| Crystal | Symmetry | Case | measured | Functional | Remark | Result |
|---|---|---|---|---|---|---|
| Ti2ZrCN2 | P3m1 | (11-20) surface, 6.2 Å film | - | DFT-PBEsol | - | average DOS within approximately ±0.2 eV of the Fermi level 0.464 states/eV per atom |
| Ga4AlAs5 | Imm2 | neutral Cu interstitial, 30-atom cell | - | DFT-PBEsol | - | largest host-atom relaxation distance 0.127 angstrom |
| C2Si | P3m1 | -1.2% in-plane biaxial strain, (0001)-oriented (pseudocubic {111}) | - | DFT-HSE06 | - | computed maximum gap around the Fermi energy 2.081 eV; computed highest occupied to lowest unoccupied eigenvalue gap 2.081 eV |
| PtNiAl2 | Pmmm | - | - | DFT-PBE | - | cell parameter a 2.984 angstrom; b-axis length 3.021 angstrom; lattice constant c 5.957 angstrom; mass per unit volume 9.513 g/cm^3; nearest-neighbor distance averaged over all atoms 2.563 angstrom; minimum atomic pair distance r_min 2.530 angstrom |
| rutile TiO2 | P42/mnm | Hf substituting for Ti, 1 in 8 | undoped TiO2 (rutile, P42/mnm): band gap 3.0 eV | HSE03 | - | computed maximum gap around the Fermi energy 3.231 eV; computed highest occupied to lowest unoccupied eigenvalue gap 3.231 eV |
| Co2Cu | P-3m1 | - | - | MEAM (force field) | - | minimum optical phonon frequency ω_min at the Γ point (imaginary modes negative) 110.3 cm^-1 |
| Ba2SrSn3O9 | P-3m1 | N atom occupying an O lattice site (4-fold site), on 1 of 18 sublattice sites | - | DFT (LDA) | - | total spin moment ms of the cell 1 μB; maximum local spin moment 0.491 μB |
| Ga5AlP2As4 | R3 | neutral P vacancy defect (next to 4 Ga), periodic cell with 24 atoms | - | DFT-PBEsol | - | average outward relaxation of the first-neighbor shell around the defect -0.239 angstrom; largest host-atom relaxation distance 0.466 angstrom |
| MgSi | P-1 | Zn atom occupying a Mg lattice site (site 2 of 3), on 1 of 18 sublattice sites | - | DFT-PBE | doubtful: it includes the strain energy of another functional's geometry | ΔE_sub 0.47 eV |
| Ti2Rh | I4/mcm | - | - | WC | - | average DOS within approximately ±0.4 eV of the Fermi level 1.497 states/eV per atom |
| ordered In0.5Ga0.5Se | - | Zn atom occupying an In lattice site in a sheet, on 1 of 9 sublattice sites | - | DFT-PBE | - | computed maximum gap around the Fermi energy 0.981 eV; computed highest occupied to lowest unoccupied eigenvalue gap 0.000 eV |
| GeAs | - | Al substituting for Ge (site 3 of 3) in a sheet, 16.7% Al | - | rev-vdW-DF2 | - | computed maximum gap around the Fermi energy 1.034 eV; computed highest occupied to lowest unoccupied eigenvalue gap 0.000 eV |
| LaYO3(010) slab | C2/m | film thickness 7.6 Å | - | DFT-PBEsol | - | computed band gap Eg 2.80 eV |
| L10 FePt | P4/mmm | - | ordered moment 2.8 μB (for Fe, by neutron diffraction, on a bulk sample) | WC | - | average DOS within approximately ±0.2 eV of the Fermi level 0.636 states/eV per atom; average vF 5.206 10⁵ m/s; spin polarization near EF -33.21 %; maximum local spin moment 2.869 μB |
| YInN2 | R-3m | neutral N vacancy defect, periodic cell with 28 atoms | - | DFT-PBEsol | - | average outward relaxation of the first-neighbor shell around the defect 0.017 angstrom; largest host-atom relaxation distance 0.073 angstrom |
| Ni2Cu(11-20) slab | P-3m1 | film thickness 3.8 Å | - | DFT (LDA) | - | computed band gap Eg 0.00 eV |
| MoSeTe | P-3m1 | sheet, 4 layers | - | r²SCAN+D3(BJ) | - | me* 0.59 m_0 |
| MnFeGe4 | I422 | - | - | MACE-MPA-0 (machine-learned potential) | - | formation energy -0.04 eV atom⁻¹ |
| Li6VBr4Cl4 | I4/mmm | - | - | DFT (LDA) | doubtful | harmonic mean of the directional hole effective masses 5.048 m_0 |
| Al4AsSb3 | Cm | neutral As vacancy, 32-atom cell, from the pure elements | - | PBE+D3 | doubtful: it includes the strain energy of another functional's geometry | ΔEf 3.73 eV |
| AgCl | - | (001) film, about 11 Å thick, with Cu for the outermost Ag | - | SCAN | - | computed band gap Eg 0.76 eV |
| P-Cu2WS4 | - | isolated sheet, number of layers: 1 | - | vdW-DF-cx | - | valence band maximum below the vacuum level 5.76 eV |
| CoNiGeSi(100) slab | P2_1 | film thickness 9.0 Å | - | DFT-PBEsol | - | nearest-neighbor distance averaged over all atoms 2.319 angstrom; film thickness (nucleus to nucleus) 7.787 angstrom; minimum atomic pair distance r_min 2.269 angstrom |
| ordered Ga0.8Al0.2P(11-20) slab | R3m | film thickness 5.8 Å | - | DFT-PBEsol | - | valence band maximum below the vacuum level 5.47 eV |